Computed values

Q: What does DFT (PBEsol) give for AuCuLu$_{10}$ (I4/mmm, No. 139) (uniaxial strain ε = +2.4% along [001]) (remark: without LO-TO splitting)?
A: The highest-frequency Γ mode without LO–TO splitting is 120 cm-1.

Q: What does DFT (PBEsol) give for B7NP6 (R3) (on the lattice of B7NAs6) (remark: without LO-TO splitting)?
A: The highest-frequency Γ mode without LO–TO splitting is 745 cm-1.

Q: What does DFT (LDA) give for Pb2In2O5 (P4/mmm) (remark: without LO-TO splitting)?
A: The highest-frequency Γ mode without LO–TO splitting is 730 cm-1.

Q: What does MACE-MPA-0 (machine-learned potential) give for CaSc2O4 (P21/m) (remark: without LO-TO splitting)?
A: The highest-frequency Γ mode without LO–TO splitting is 588 cm-1.

Q: What does SevenNet-l3i5 (machine-learned potential) give for Nb$_2$TaTi (Pmmm, No. 47) (remark: without LO-TO splitting)?
A: The highest-frequency Γ mode without LO–TO splitting is 201 cm-1.

Q: What does DFT (LDA) give for BaZnOSe (P3m1) (remark: without LO-TO splitting)?
A: The highest-frequency Γ mode without LO–TO splitting is 535 cm-1.

Q: What does DFT (PBEsol) give for 2H-SiC (P63mc) (+1.6% uniaxial strain along [1-100]) (remark: without LO-TO splitting)?
A: The highest-frequency Γ mode without LO–TO splitting is 823 cm-1.
In the lab, unstrained SiC (3-layer polytype, F-43m) shows a highest zone-centre phonon of 795 cm⁻¹ (Raman).

Task: estimate the HISS result for LaSc2Ga3 (P4/mmm) (remark: without LO-TO splitting).
Answer: highest-frequency Γ mode without LO–TO splitting 235 cm-1